compound  space group  case  lab value  theory  result
Mo1 Ta1 V4  No. 65  -  -  r²SCAN  bulk modulus B 205 GPa
Cd3HgTe4  Pm-3m  -  -  r²SCAN  formation energy -0.31 eV atom⁻¹
Ti2TaNbCo4Al4  Cm  -  -  GGA-PBEsol  V/N 13.6 Å³ per atom
Al3 Cu2 Pd1  No. 123  -  -  r²SCAN  electronic DOS in a window of about ±0.2 eV centered on the Fermi energy 0.219 states/eV per atom
GdYP2  R-3m  -  -  GGA-PBEsol  cell length a 3.980 Å; c 19.50 Å; mass density 5.739 g/cm3; mean nearest-neighbour (NN) spacing 2.812 Å; minimum distance from P to its nearest neighbors 2.809 Å; d$_{max}$ from P to its first coordination shell 2.819 Å
Cd1 Hf1 Ni4  No. 216  -  -  GGA-PBEsol  ν (Hill average) 0.303; aggregate compressional wave velocity V$_{P}$ 5.209 km/s; transverse sound velocity v$_{t}$ of the polycrystalline aggregate 2.768 km/s; elastic Debye temperature θ$_{D}$ 391.8 K
Ge2 Mg1  No. 166  -  -  GGA-PBEsol  elastic Debye temperature θ$_{D}$ 303.3 K
Co1 Cu1 Ir1 W1  No. 216  pressure: 2 GPa  -  r2SCAN-L  electronic DOS in a window of about ±0.2 eV centered on the Fermi energy 0.504 states/eV per atom; mean Fermi speed 3.055 10⁵ m/s; degree of spin polarisation around E$_{F}$ 75.87 %; largest on-site spin moment 1.110 μ_B
C6 Hf4 Nb3  No. 166  with the lattice vectors of Al$_{4}$Nb$_{3}$C$_{6}$  -  r²SCAN  mean nearest-neighbour (NN) spacing 2.077 Å; average Hf-site bond length (first coordination sphere) 2.035 Å
Bi1 F1 O1  No. 166  pressure: 9 GPa  Bi1 F1 O1 (P4/nmm) at ambient pressure: band gap 3.4 eV  GGA-PBEsol  calculated min. direct gap 3.100 eV
MnZnGa4O8  F-43m  -1% biaxial strain in the (111) plane  -  HSE  total magnetic moment per atom 0.36 Bohr magnetons per atom
C12H12N2Te2  P-1  +1.5% uniaxial strain along [001]  unstrained C12H12N2Te2 (P-1): volume 11.63 Å³/atom (93 K, diffraction)  rVV10  V/N 11.3 Å³ per atom